Computed values

## Hf₂ZrTiN₄ (No. 8), -0.8% biaxial strain parallel to (001)
PET-OMat-S (machine-learned potential) results
volume: 11.2 Å³/atom

## Mo (No. 225)
DFT-PBEsol results
volume: 15.6 Å³/atom
experiment: Mo (Im-3m): volume 15.59 Å³/atom (diffraction)

## ordered Sc₀.₅Al₀.₅N (No. 166)
PET-OMat-S (machine-learned potential) results
volume: 10.0 Å³/atom

## delta′-NbN (P63/mmc), started as P63/mmc
PET-OMat-S (machine-learned potential) results
volume: 10.9 Å³/atom
experiment: volume 10.55 Å³/atom (diffraction)

## PbHgTe₂ (No. 166), at 1 GPa
PET-OMAD-S (machine-learned potential) results
volume: 29.4 Å³/atom

## Cd2SSe (Cm), Cm order with 44% unlike pairs
Stillinger-Weber (force field) results
volume: 26.2 Å³/atom

## Co₃IrSi₄ (No. 146)
GFN1-xTB (tight binding) results
volume: 12.4 Å³/atom

## In₂V₂O₃S₃ (No. 5)
CHGNet 0.3.0 (machine-learned potential) results
volume: 17.7 Å³/atom